First-principles data

MgBa2S2Br2 [I4/mmm] (biaxially strained by +2% in the (100) plane, cell otherwise fixed) was studied in PBEsol, where its calculated E_gap equals 2.4 eV.

CsMgSb (cesium magnesium antimonide) [P4/nmm] was studied in r2SCAN, where its CBM effective mass equals 0.31 mₑ.

Within HSE06, AlPOTe3 [P1] is found to have a calculated E_gap of 1.4 eV.

Within HSE12, the Sr-Mg-Ga compound SrMgGa3 [I-4m2] (in the SrMgAl3 lattice) is found to have a lowest Γ-point phonon frequency excluding acoustic modes (imaginary reported as negative) of 87.73 cm-1.

Within PBEsol, ordered Ga0.75Al0.25P0.25As0.75 [P3m1] is found to have a formation enthalpy of -0.4 eV/atom.

ordered Mg0.4Cd0.6S0.2Se0.8 [R3m] was studied in PBEsol, where its B0 equals 51 GPa.

Within MS-B86bl, ZrNi2P2 (zirconium nickel phosphide) [I4/mmm] (biaxially strained by +1% in the (100) plane, cell otherwise fixed) is found to have a density of states within about 0.2 eV of the Fermi energy of 0.367 states/eV per atom, a ΔE vs. the undeformed cell of 3.478 meV per atom and an average of the two in-plane principal stresses (tension taken as positive) of 4.178 GPa.

ordered Ta0.5Nb0.5Pd2 [Pmmm] was studied in PBEsol, where its density of states within about 0.2 eV of the Fermi energy equals 0.619 states/eV per atom, its isotropic shear modulus μ (Hill approximation) equals 85.82 GPa, its Young's modulus E in the Hill approximation equals 228.6 GPa, its unscreened plasma energy averaged over polarisation directions equals 5.689 eV, its direction-averaged resistivity scaling figure of merit (ρ0λ) equals 8.656 10⁻¹⁶ Ω m² and its Poisson's ratio (Voigt–Reuss–Hill average) equals 0.332.

NbSn3S2Se3 [P3m1] was studied in v2-sregTM, where its density of states within about 0.2 eV of the Fermi energy equals 0.340 states/eV per atom.

Within PBEsol, HfTiAsP [P63mc] is found to have a cell volume per atom of 17 Å³ per atom.

Ta2HfNbC2 (tantalum hafnium niobium carbide) [P-1] was studied in SevenNet-l3i5 (machine-learned potential), where its polycrystalline shear wave velocity equals 2.620 km/s and its θD from the mean sound velocity equals 357.1 K.

CaIn2O4 [Cmcm] was studied in mTASK, where its calculated direct band gap equals 3.388 eV. In experiments on CaIn2O4 (orthorhombic, Pnma), the band gap is 3.88 eV (powder, diffuse reflectance).

Within HSE06, HfIrGa5 [P4/mmm] is found to have a lowest Γ-point phonon frequency excluding acoustic modes (imaginary reported as negative) of 76.06 cm-1.

Within r2SCAN, the Hf-Rh-Ni-Cu compound HfRhNiCu [Pmmm] (under biaxial strain of +1.6% in the (001) plane) is found to have a cell volume per atom of 14 Å³ per atom.

Within GFN1-xTB (tight binding), InAl3P2As2 [Amm2] (+3.6% uniaxial strain along [100]) is found to have a ΔE vs. the undeformed cell of 6.416 meV per atom and a uniaxial normal stress (compression negative) of 2.462 GPa.

Within LDA, ordered Al0.5In0.5NbO4 [P2] (remark: doubtful: it includes the strain energy of another functional's geometry) is found to have a mixing energy relative to InNbO4 and AlNbO4 in the P2/c structure of 28.20 meV per atom.

Zr2CoSi2 (zirconium cobalt silicide) [C2/m] was studied in HISS, where its cell volume per atom equals 16 Å³ per atom.

SbB3N4 [P-4m2] was studied in GFN1-xTB (tight binding) (remark: without LO-TO splitting), where its highest-frequency Γ mode without LO–TO splitting equals 1006 cm-1.

KCo2P2 (potassium cobalt phosphide) [I4/mmm] was studied in r2SCAN, where its volumetric mass density equals 4.153 g/cm^3, its mean nearest-neighbour distance equals 2.408 angstrom, its lattice parameter a equals 3.636 angstrom, its lattice parameter c equals 13.24 angstrom and its average of the 16 shortest interatomic distances from the K site equals 3.517 angstrom.

Within HSE06, Hf3MoSi2 (hafnium molybdenum silicide) [P2/m] (remark: doubtful: the average over energy may be far from the value at the Fermi level itself, and can even change the other way) is found to have a density of states within about 0.4 eV of the Fermi energy of 0.495 states/eV per atom.

Zn2CaSSe2 [I-4m2] was studied in PBEsol, where its lowest Γ-point phonon frequency excluding acoustic modes (imaginary reported as negative) equals 35.62 cm-1, its mean high-frequency relative permittivity equals 5.902 and its static refractive index n(0) averaged over directions equals 2.429.

Within HSE06, LiTlS [P3m1] is found to have a calculated direct band gap of 2.601 eV.

Rb2AuH5 (rubidium gold hydride) [I4mm] (under biaxial strain of +3.6% in the (001) plane) was studied in PBEsol+D3(BJ), where its cell volume per atom equals 18 Å³ per atom.

Within TASK, VCo3Al2 [P4/mmm] (+2.4% uniaxial strain along [001]) is found to have a density of states within about 0.2 eV of the Fermi energy of 0.529 states/eV per atom, a spin polarisation of the electronic states near the Fermi level of 78.80 % and a largest local spin magnetic moment μ_spin of 1.006 μ_B.